orthorhombic ZnInAsTe (Pmn2_1) by HSE06 → calculated min. direct gap 1.24 eV, calculated energy gap including spin-orbit interaction 1.03 eV
Zn2Ga2O5 (R3m) by HSE06 → calculated min. direct gap 3.00 eV, calculated energy gap including spin-orbit interaction 2.99 eV
monoclinic BaP3 (C2/m) by HSE06 → calculated min. direct gap 0.61 eV
orthorhombic Na2MnS2 (Ibam) by HSE06 → calculated min. direct gap 3.63 eV
hexagonal LuGaO3 (P6_3cm) by HSE06 → calculated min. direct gap 4.60 eV, calculated energy gap including spin-orbit interaction 4.58 eV, density ρ 8.19 g/cm3, decomposition energy ΔEd (compound minus competing phases) 14 meV atom⁻¹; vs experimental value: LuGaO3 (phase not stated): density 8.8 g/cm³
monoclinic Ga2Se3 by HSE06 → calculated min. direct gap 2.10 eV, density ρ 4.90 g/cm3, decomposition energy ΔEd (compound minus competing phases) -16 meV atom⁻¹; vs experimental value: band gap 1.98 eV (β, 300 K, electrical)
tetragonal Sn2GeSi (I-42d) by r2SCAN → calculated min. direct gap 0.31 eV
monoclinic Te2O5 (P2_1) by HSE06 → calculated min. direct gap 3.50 eV
triclinic Rb2Li2SiO4 (P-1) by HSE06 → calculated min. direct gap 5.82 eV, calculated energy gap including spin-orbit interaction 5.73 eV
tetragonal Sr2PtN2 (I4/mmm) by r2SCAN+rVV10 → calculated min. direct gap 0.45 eV
orthorhombic RbGd2CuSe4 (Cmcm) by HSE06 → calculated min. direct gap 1.90 eV
NaBiSe2 (R-3m) by HSE06 → calculated min. direct gap 1.83 eV, calculated energy gap including spin-orbit interaction 1.08 eV
monoclinic Ag2ZnSiO4 (Pc) by HSE06 → calculated min. direct gap 2.34 eV, calculated energy gap including spin-orbit interaction 2.18 eV
tetragonal LiLaCl4 (I4_1/a) by HSE06 → calculated min. direct gap 6.32 eV
orthorhombic AgCd2GaS4 (Pmn2_1) by HSE06 → calculated min. direct gap 2.25 eV; vs experimental value: band gap 2.28 eV (single crystal, 297 K, optical absorption edge)
orthorhombic Sr2Ti3O8 (Cmm2) by HSEsol → calculated min. direct gap 3.59 eV, calculated energy gap including spin-orbit interaction 3.13 eV, density ρ 4.99 g/cm3, decomposition energy ΔEd (compound minus competing phases) 37 meV atom⁻¹